DFT results

When GaInS<sub>6</sub>Sc<sub>2</sub> (space group P-6m2) is calculated with MACE-MPA-0 (machine-learned potential), the volume is 22 Å³ per atom.

We ran r²SCAN on L12 Cu<sub>3</sub>Pd and found that its volume is 12 Å³ per atom. Experimentally, Cu3Pd (Pm-3m) has a volume of 12.56 Å³/atom (diffraction).

We ran rigid-ion Morse (force field) on Ba<sub>3</sub>O<sub>9</sub>Ti<sub>2</sub>Zr (space group Pmm2) (remark: doubtful) and found that its volume is 14 Å³ per atom.

We ran MACE-MPA-0 (machine-learned potential) on RhRu (space group P-6m2) and found that its volume is 14 Å³ per atom.

We ran PET-OMAD-S (machine-learned potential) on rock salt lead telluride (space group Fm-3m) and found that its volume is 33 Å³ per atom. Experimentally, it has a volume of 33.73 Å³/atom (diffraction).

We ran GGA-PBE on GaVO<sub>4</sub> (gallium vanadate) (space group Pmc2<sub>1</sub>) ((001) plane strained biaxially by -2%) and found that its volume is 11 Å³ per atom.

When Ag<sub>2</sub>SeTe (space group R-3m) is calculated with GGA-PBEsol, the volume is 22 Å³ per atom.

When C<sub>6</sub>Si<sub>5</sub>V (space group P-4m2) (at 10 GPa) is calculated with GGA-PBEsol, the volume is 10 Å³ per atom.

When O<sub>2</sub>PbTeTi (space group P4/mmm) is calculated with r²SCAN, the volume is 19 Å³ per atom.

When CPbSnTi (space group P3m1) (at 2 GPa) is calculated with GGA-PBEsol, the volume is 20 Å³ per atom.

When GaP<sub>2</sub>Sb (space group P-4m2) is calculated with GGA-PBE, the volume is 26 Å³ per atom.

When AlB2-type yttrium diboride (space group P6/mmm) (uniaxially strained by -1% along [11-20]) is calculated with GGA-PBEsol, the volume is 12 Å³ per atom. Experimentally, unstrained YB2 (P6/mmm) has a volume of 12.12 Å³/atom (diffraction).